Formula & Symmetry & Case & Functional & Remark & Result & lab value \\
\hline
AgCuS2 & P21/c & -0.75% biaxial strain in the (001) plane & DFT-PBE & - & atomic volume 19.6 Å^3/atom & - \\
EuPd$_2$Sn$_2$ & P4/nmm & -1.5% biaxial strain in the (100) plane & DFT-PBEsol & - & calculated electronic band gap 0.00 eV & - \\
BiKO$_2$ & R$\bar{3}$m & at 5 GPa & DFT-PBE & - & calculated electronic band gap 0.98 eV & - \\
LiAuO2 & C2/c & - & PBE+D4 & - & formation enthalpy -0.88 eV/atom & - \\
FeMnNi & I4mm & - & PET-OMat-S (machine-learned potential) & not the ground state & lowest zone-center optical phonon frequency (negative if imaginary) 159.3 cm⁻¹ & - \\
AlInO$_3$ & R3c & -2% biaxial strain in the (0001) plane & MACE-MPA-0 (machine-learned potential) & - & total energy per atom referenced to zero strain 11.94 meV/atom; average in-plane stress (tensile positive) -9.263 GPa & - \\
BaO$_2$ & Pnma & - & DFT (r2SCAN) & doubtful & hole effective mass (harmonic mean over directions) 2.563 m_e & - \\
Ge$_3$Ni$_2$Pd$_2$Si & Pm & +3% uniaxial strain along [100] & MACE-MPA-0 (machine-learned potential) & - & total energy per atom referenced to zero strain 3.641 meV/atom; applied uniaxial stress (σ > 0 for tension) 2.630 GPa & - \\
4H-CSi & - & +1% biaxial strain in the (10-10) plane, other dimensions held & PBE0@PBE & - & calculated lowest direct band-gap energy E$_{dir}$ 4.990 eV & unstrained CSi (cubic, F-43m): smallest direct gap 6.0 eV (300 K) \\
LaLuO$_3$ & P3m1 & - & GW (G0W0 from PBE) & doubtful & calculated electronic band gap 5.35 eV & LaLuO3 (Pnma): optical gap 5.6 eV (at an unstated temperature, on a single crystal) \\
ordered Sn$_{0.5}$Ge$_{0.5}$Te & R$\bar{3}$m & +1% biaxial strain in the (11-20) plane & MACE-MPA-0 (machine-learned potential) & - & atomic volume 30.1 Å^3/atom & - \\
ordered Ta$_{0.25}$Nb$_{0.75}$N & Pmm2 & - & PET-MAD-S 1.6 (machine-learned potential) & - & bulk modulus B$_0$ 292 GPa & - \\
GeLi$_8$O$_8$Si & Amm2 & +0.8% uniaxial strain along [010] & DFT-PBE & - & calculated lowest direct band-gap energy E$_{dir}$ 4.581 eV & - \\
Ba2YInSe5 & Cmc21 & +1.5% biaxial strain in the (001) plane & PBE0@PBE & - & calculated electronic band gap 2.62 eV & unstrained Ba2YInSe5 (Cmc21): band gap 2.31 eV (powder, diffuse reflectance) \\
C$_3$HfTaW & Imm2 & - & DFT-PBE & - & volumetric mass density 14.18 g/cm³; mean NN distance 2.228 angstrom; lattice parameter along the a axis 3.168 angstrom; b lattice parameter 4.491 angstrom; lattice constant c 9.540 angstrom; ⟨d⟩ from the Hf site to its 6 NNs 2.262 angstrom & - \\
O$_8$Si$_3$Zr & Immm & - & SevenNet-0 (machine-learned potential) & - & atomic volume 9.3 Å^3/atom & - \\
CoGe & Pm-3m & - & DFT (r2SCAN) & - & average DOS within approximately ±0.2 eV of the Fermi level 0.247 states/eV per atom; mean carrier speed at the Fermi energy 8.263 10⁵ m/s; near-E$_F$ spin polarization 29.73 %; maximum local spin moment 0.976 Bohr magnetons & - \\
BiSbSeTe$_2$ & - & 2D form, +1.5% uniaxial strain in its plane, at right angles to a shortest lattice vector & PW91 & - & calculated electronic band gap 0.65 eV & - \\
wurtzite BeO & - & -0.8% uniaxial strain along [0001] & PET-OMAD-S+D3(BJ) (machine-learned potential) & - & atomic volume 6.7 Å^3/atom & unstrained BeO (P63mc): volume 6.90 Å³/atom (diffraction) \\
C$_2$Ge$_2$Si$_3$Sn & P3m1 & - & SCAN & doubtful: it includes the strain energy of another functional's geometry & formation enthalpy 0.23 eV/atom & - \\
Lu2ScInN4 & R3m & - & DFT-PBE & - & volumetric mass density 9.213 g/cm³; mean NN distance 2.319 angstrom; lattice parameter along the a axis 3.319 angstrom; lattice constant c 32.06 angstrom; ⟨d⟩ from the Lu site to its 6 NNs 2.347 angstrom & - \\
LaSc2AlO6 & R32 & - & MACE-MPA-0 (machine-learned potential) & - & bulk modulus B$_0$ 136 GPa & - \\
Bi$_3$SbSe$_3$Te$_3$ & R3m & +1.5% shear strain between [11-20] and [1-100] & PBE+D3(BJ) & - & calculated electronic band gap 0.16 eV & - \\
Cr$_2$Ga$_6$Hf$_3$ & Pmmn & - & DFT-PBE & - & lattice parameter along the a axis 5.323 angstrom; b lattice parameter 8.725 angstrom; lattice constant c 7.730 angstrom & - \\
C$_2$TaZr & R$\bar{3}$m & on the lattice of HfZrC2 & DFT (r2SCAN) & - & average DOS within approximately ±0.2 eV of the Fermi level 0.235 states/eV per atom & - \\
FeNi$_2$Pt & P4mm & - & DFT-PBE & - & formation enthalpy -0.07 eV/atom & - \\
B20 CoSi & P2$_1$3 & -1.5% biaxial strain in the (001) plane & WC & - & calculated electronic band gap 0.00 eV & - \\
C$_4$Nb$_3$Ta$_3$Ti$_2$ & P3m1 & -1% uniaxial strain along [0001] & DFT-PBEsol & - & calculated electronic band gap 0.00 eV & - \\
NiCo2Ge2 & P3m1 & - & MACE-MPA-0 (machine-learned potential) & - & atomic volume 13.0 Å^3/atom & - \\
Cu$_2$O & Pn$\bar{3}$m & +2.4% biaxial strain in the (111) plane & DFT-PBEsol & - & calculated lowest direct band-gap energy E$_{dir}$ 0.482 eV & unstrained Cu2O (cuprite, Pn-3m): band gap 2.17 eV \\
Ba$_5$BiCr$_2$O$_{10}$ & I4/mmm & - & DFT (r2SCAN) & - & maximum local spin moment 2.460 Bohr magnetons & - \\
ordered Pt$_3$Sb$_{0.5}$As$_{0.5}$ & I4mm & - & DFT-PBE & - & lattice parameter along the a axis 3.967 angstrom; lattice constant c 17.07 angstrom; volumetric mass density 16.91 g/cm³; mean NN distance 2.716 angstrom & - \\